DFT results

Crystal; Space group; Method; Result; measured
BiScO3; R3c; the learned potential PET-MAD, at its own relaxed structure and not DFT's; "MLIP equilibrium volume V0 13.65 Å3/atom; formation energy of the structure optimised solely with a machine-learnt potential -2.561 eV/atom; ΔE_hull from MLFF-only structural relaxation 20 meV/atom"; -
russellite Bi2WO6; -; DFT (r2SCAN); heat of formation -1.84 eV/atom; formation enthalpy = -1441 kJ/mol (oxide-melt solution calorimetry)
RbInAl2Te5; Cm; r²SCAN+rVV10; heat of formation -0.66 eV/atom; -
elpasolite K2LiScF6; Fm-3m; DFT (r2SCAN); εs 8.6; -